First-principles data

PBE predicts that Ti2HfPb3O9 [P4/mmm, no. 123] (remark: without LO-TO splitting) has a maximum zone-center phonon frequency (no LO-TO splitting) of 711 1/cm.
LDA predicts that antimony [Fm-3m, no. 225] has an average volume per atom of 25.8 Å^3/atom. In the lab, it shows a volume of 24.49 Å³/atom (diffraction).